We ran PBE on ZnAl₂O₄ (Fd3̄m) (constrained to the ZnGa₂O₄ lattice) and found that its Poisson's ratio (Voigt–Reuss–Hill average) is 0.206, its longitudinal sound velocity vl (polycrystalline) is 7.625 km s⁻¹, its polycrystalline shear wave velocity is 4.638 km s⁻¹ and its Debye temperature from elastic constants is 689.5 K. We ran PBE on WO2 (P21/c) and found that its E_form is -1.6 eV atom⁻¹. Experiment gives WO2 (P21/c) a formation enthalpy of -589.6 kJ/mol, or -2.037 eV/atom (298 K, Kubaschewski thermochemical tables). When a 2D sheet of TiNI (+4% uniaxial strain along the shortest lattice vector, other dimensions fixed) is calculated with PBEsol, the avg. NN distance rNN is 2.280 Å, the thickness between the outermost atoms is 5.650 Å, the shortest N–X distance (X in the first shell) is 2.005 Å and the longest N bond length in the first coordination shell is 2.048 Å. When GaSe (P6̄m2) is calculated with PBE+D4, the computed E_gap is 0.8 eV. In experiments on GaSe (P-6m2), the band gap is 2.0 eV (300 K). When MgZn3O4 (Pm) (-0.75% biaxial strain in the (010) plane) is calculated with PBEsol, the reciprocal of the direction-averaged inverse hole effective mass is 0.643 mₑ, the total energy per atom referenced to zero strain is 0.987 meV/atom and the mean in-plane normal stress in the tension-positive convention is -1.598 GPa. When InGa₃N₂As₂ (Pm) ((001) biaxial strain, ε = +2.25%) is calculated with PBE, the D(E) averaged from about 0.2 eV below to about 0.2 eV above EF is 0.100 states/eV per atom. When orthorhombic PtSi (Pnma) (-4.5% biaxial strain in the (001) plane) is calculated with PET-OMat-S (machine-learned potential), the cell volume per atom is 15 Å3/atom. In the lab, unstrained PtSi (Pnma) shows a volume of 14.79 Å³/atom (diffraction). When Pt2GeSi (P21) is calculated with PET-OMat-S (machine-learned potential), the cell volume per atom is 16 Å3/atom.